Simulation summary

When potassium nickel(IV) periodate (P312, trigonal) is calculated with r2SCAN+U, the bulk modulus B0 is 63 GPa.
We ran r2SCAN on SrCdGa (C2/m, monoclinic) and found that its atomic volume is 26.1 Å3/atom.
We ran r2SCAN on AcRh2Sn2 (P4/nmm) and found that its bulk modulus B0 is 113 GPa.
We ran an optimally tuned hybrid (PBE-based, with a spin-orbit correction) on sulvanite-type copper tantalum selenide and found that its theoretical difference between the minimum direct gap and the fundamental gap with the optimally tuned hybrid functional is 0.58 eV.
When γ-lithium metaborate is calculated with r2SCAN, the phonon thermal conductivity κph in the direction where it is highest, from the Boltzmann equation with r2SCAN at room temperature is 37.73 W/m-K.
When Cu5Ge (R32) is calculated with r2SCAN, the r2SCAN square-wire resistivity ρ (w = 8 nm, T = 300 K, any SOC correction included) is 20.0 μΩ·cm, the electron transport relaxation time τtr at room temperature (Drude model, r2SCAN, incl. any SOC correction) is 13.3 fs, the Ziman resistivity ρe-ph at T = 77 K (r²SCAN plus SOC correction, if any) is 1.53 μΩ·cm, the plasma frequency (r2SCAN, with any SOC correction) is 6.38 eV, the relative increase in electron-phonon resistivity with temperature at room temperature in r²SCAN (spin-orbit correction included, if any) is 0.356 % per K and the resistivity anisotropy ρ_max/ρ_min is 1.11.
We ran HSE06 on Ag2HgSnSe3S (Cm) and found that its theoretical Eg (direct) is 0.60 eV.
We ran r2SCAN+rVV10 on a (100)-oriented surface of Nb8Mo (Fmmm, orthorhombic) and found that its γ_surf is 2.58 J m-2.
When a (20-23)-oriented surface of MnAl2Si (P63/mmc, hexagonal) is calculated with r2SCAN, the γ_surf is 1.56 J m-2.
When YbMg2Bi2 (P-3m1) is calculated with r2SCAN+rVV10, the bulk modulus B0 is 42 GPa. In the lab, YbMg2Bi2 (P-3m1) shows a bulk modulus of 37.6 GPa (synchrotron XRD in a diamond anvil cell).
When Fe21Al2B6 (Fm-3m, cubic) is calculated with G0W0@PBEsol, the τe at 2 eV (G₀W₀, PBEsol starting point) is 2.9 fs, the electron inelastic mean free path at 2 eV (G0W0 on top of PBEsol) is 0.5 nm, the electron inelastic mean free path at 5 eV (G0W0 on top of PBEsol) is 0.3 nm, the PBEsol+G0W0 quasiparticle lifetime of holes 2 eV below the Fermi level is 2.9 fs, the hole IMFP at 2 eV from PBEsol-based G0W0 is 0.2 nm and the λ_maj/λ_min for 2 eV electrons (G0W0/PBEsol) is 7.7.
We ran r2SCAN+rVV10 on K2ZnTe2 (Ibam, orthorhombic) and found that its lattice thermal conductivity along the a axis at room temperature from the Boltzmann transport equation with r2SCAN is 0.96 W/m-K, its BTE-calculated b-direction phonon thermal conductivity κph at room temperature in r2SCAN is 0.76 W/m-K, its lattice thermal conductivity along [001] at room temperature obtained by solving the BTE with r2SCAN force constants is 1.62 W/m-K, its mean free path above which phonons carry half of the heat at room temperature (Boltzmann transport, r²SCAN) is 18.7 nm, its isotope-pure κph at room temperature, averaged over directions (BTE, r2SCAN) is 1.12 W/m-K and its relative weight of four-phonon processes in the scattering of heat-conducting phonons at room temperature (r2SCAN Boltzmann transport) is 9.4 %.